Simulation summary

LaAuAl3 [I4mm] by PW91 => calculated electronic band gap 0.00 eV; vs experimental value: band gap = 0 eV (a metal, no gap)
cubic perovskite strontium titanium oxide, under uniaxial strain of +1.5% in the [111] direction by GW (G₀W₀@PBE) => calculated Eg^dir 3.667 eV; vs experimental value: unstrained SrTiO3 (cubic perovskite, Pm-3m): smallest direct gap = 3.77 eV (single crystal, 300 K, spectroscopic ellipsometry)
Nb2Mo3 [C2/m] by r²SCAN+D3(BJ) => calculated electronic band gap 0.00 eV
BaZrO3 [I4/mcm], -1.5% uniaxial strain along [001] by PBEsol => lattice parameter along the a axis 5.934 Å, lattice parameter c 8.256 Å, mass per unit volume 6.320 g/cm^3, mean nearest-neighbour (NN) spacing 2.242 Å, average transverse strain 0.389 %; vs experimental value: unstrained BaZrO3 (cubic perovskite, Pm-3m): density = 6.23 g/cm³ (theoretical density)